First-principles data

In experiments on AgPb4O4Cl (P4/n), the volume is 21.02 Å³/atom (diffraction). Within rev-vdW-DF2, AgPb4O4Cl (P4/n) is found to have an average volume per atom of 21 Å3/atom. Within GGA-PBEsol, S_N in trigonal Al2NP (#156) (1 out of 9) (remark: doubtful) is found to have a substitution energy E_sub of 0.3 eV. trigonal Mo2SSe3 (#156) (with -1% equibiaxial strain applied parallel to (0001)) was studied in PBE+D3(BJ), where its lattice parameter a equals 3.213 Å and its unit cell dimension c equals 12.61 Å. Within optB88-vdW, the (11-20) surface plane of trigonal lithium niobate (5.1-Å-thick slab) (remark: doubtful: it includes the strain energy of another functional's geometry) is found to have a surface formation energy of 1.1 J m-2. Within GGA-PBEsol, the (11-20) surface plane of hexagonal CoZn (#187) (5.1-Å-thick slab) is found to have a surface formation energy of 1.8 J m-2. Within SevenNet-l3i5 (machine-learned potential), neutral V_Pd (6-fold site) in rhombohedral KPd2O3 (#166) (24-atom simulation cell, with respect to the elemental phases) is found to have a defect formation enthalpy ΔH_f of 2.8 eV. Within GGA-PBE, In_Al (site 1 of 3) in orthorhombic GaAl3N4 (#26) (1 out of 12) is found to have a substitution energy E_sub of 3.6 eV. The (001) surface plane of cubic iridium monosilicide (IrSi) (#198) (4.7-Å-thick slab) was studied in HSE (remark: doubtful: the step to a band edge, which was taken from another method's bands, may not hold here), where its calculated energy gap equals 0.5 eV. A neutral O vacancy (site 1 of 4) in MgZn2O3 (R3) (24-atom cell, from the pure elements) was studied in r²SCAN, where its defect formation enthalpy ΔH_f equals 4.8 eV. BaSr3 (Fm-3m) was studied in PET-OMAD-S (machine-learned potential), where its VRH shear modulus G equals 6.31 GPa, its VRH-averaged elastic modulus E equals 15.74 GPa, its mixing energy relative to Ba and Sr in the Im-3m structure equals 0.795 meV per atom and its isotropic Poisson ratio (VRH) equals 0.247. Within PBE+D3(BJ), monoclinic In2AlPAs2 (#8) is found to have a CBM effective mass of 0.04 m_e. Measurements on TiO2 (rutile, P42/mnm) find a mean surface energy of 2.2 J/m² (surface enthalpy). Within rSCAN, the (100) surface of rutile TiO2 (P42/mnm) (9.2 Å film) (remark: doubtful: it includes the strain energy of another functional's geometry) is found to have a surface formation energy of 0.9 J m-2.